Computed values

tetragonal RbZn$_{2}$AsSe (space group I$\bar{4}$m2) by r²SCAN -> E$_{form}$ -0.6 eV/atom
brookite (TiO$_{2}$), (100) in-plane biaxial strain of -1.5% by PBE -> calculated electronic band gap 2.3 eV [expt.: unstrained TiO2 (brookite, Pbca): band gap 3.2 eV]
hexagonal MgCo$_{6}$P$_{4}$ (space group P$\bar{6}$m2) by LDA -> electronic density of states near the Fermi level (within about 0.4 eV) 0.588 states/eV per atom
orthorhombic Na$_{4}$Co$_{4}$PAs$_{3}$ (space group Pmm2) by PBE -> electronic density of states near the Fermi level (within about 0.4 eV) 0.684 states/eV per atom
tetragonal GeSiO$_{4}$ (space group I4$_{1}$md) by PBE -> hole effective mass (harmonic mean over directions) 1.312 m_0
LuYAl2O6 (space group Pmma), Pmma order with 33% unlike pairs by PBE -> E$_{form}$ -3.3 eV/atom
rhombohedral SnCdSSe (space group R3m), in the SnGeSSe lattice by r²SCAN -> mean nearest-neighbor separation 2.725 angstrom, mean Cd-site bond distance (CN = 6) 2.849 angstrom
cubic BaSnO3 (space group Pm-3m), -1.5% uniaxial strain along [110] by rigid-ion Morse (force field) -> cell volume per atom 14 Å3/atom [expt.: unstrained BaSnO3 (Pm-3m): volume 13.87 Å³/atom (diffraction)]
Zr8Mo4CN3 (space group P-3m1), at 16 GPa by r²SCAN -> electronic density of states near the Fermi level (within about 0.4 eV) 0.814 states/eV per atom
hexagonal ZrSSe (space group P6$_{3}$mc) by PBE+D3(BJ) -> cell volume per atom 23 Å3/atom
hexagonal BiAlO$_{3}$ (space group P6$_{3}$/mmc) by LDA -> cell volume per atom 13 Å3/atom
rhombohedral NaLiClBr (space group R3m) by LDA (VWN) (remark: doubtful) -> hole effective mass (harmonic mean over directions) 0.986 m_0
FePt2Pd (space group P4/mmm), on the lattice of FePt2Ni by PET-OMat-S (machine-learned potential) -> lowest zone-center optical phonon frequency (negative if imaginary) 139.8 cm^-1
hcp Na by PBE -> cell volume per atom 37 Å3/atom [expt.: volume 37.81 Å³/atom (5 K, diffraction)]
RbCdF3 (space group Pm-3m) by LAK -> cell volume per atom 18 Å3/atom
triclinic RbNa$_{2}$V$_{3}$O$_{9}$ (space group P$\bar{1}$) by PBE+U -> unit-cell edge length a 7.072 angstrom, b 7.304 angstrom, unit-cell edge length c 10.20 angstrom